Calculated properties

Compound  Space group  Case  Functional  Remark  Formation enthalpy [eV/atom]  observed
zinc diarsenide  P4_32_12  -  PBEsol  -  -0.10  ZnAs2 (P21/c): formation enthalpy -73.61 kJ/mol (emf of a molten-salt cell)
BaCaZn  P4/mmm  -  SevenNet-0 (machine-learned potential)  -  -0.16  -
ZnCd3Hg2S4Se2  P1  -  PBEsol  -  -0.50  -
InAl5N3As3  Cm  -  SevenNet-0 (machine-learned potential)  -  -0.46  -
CaS2O6  R3  sheet, 1 layer  r2SCAN+D3(BJ)  -  -1.87  -
mercury(II) selenide  Pmmn  -  PET-OMat-S (machine-learned potential)  -  -0.14  HgSe (α, F-43m): formation enthalpy -60 kJ/mol, or -0.311 eV/atom (298.15 K, third-law evaluation, gas flow vapour pressure)
NiCu2  P-3m1  -  LDA  doubtful: it includes the strain energy of another functional's geometry  0.01  -
Zr4Ru  R-3m  -  r2SCAN  -  -0.27  -